Measurements on Ti (P63/mmc) find a volume of 17.66 Å³/atom (diffraction). Calculations on Ti (space group Fm-3m) with PBEsol yield a V/N of 16.6 A^3/atom.

Calculations on trigonal ordered AlP0.5Sb0.5 (space group #156) with PBEsol yield a V/N of 24.6 A^3/atom.

Measurements on Rh (Fm-3m) at ambient pressure find a volume of 13.75 Å³/atom (diffraction). Calculations on Rh (space group Fm-3m) (at 2.5 GPa) with MEAM (force field) yield a V/N of 13.6 A^3/atom.

Calculations on rhombohedral Sn4ZrGe5 (space group #160) with MACE-MPA-0 (machine-learned potential) yield a V/N of 29.3 A^3/atom.